Calculated properties

crystal	symmetry	case	functional	remark	highest Γ-point phonon frequency [1/cm]	measured
BaS	P63/mmc, #194	starting model isostructural with NiAs	DFT-LDA	without LO-TO splitting	236	BaS (Fm-3m): highest zone-centre phonon = 150 cm⁻¹ (infrared reflection TO mode)
ordered In0.5Ga0.5N	Pmc21, #26	ε = +1.5% along [010], all other strain components zero	PET-MAD-S 1.6 (machine-learned potential)	without LO-TO splitting	646	-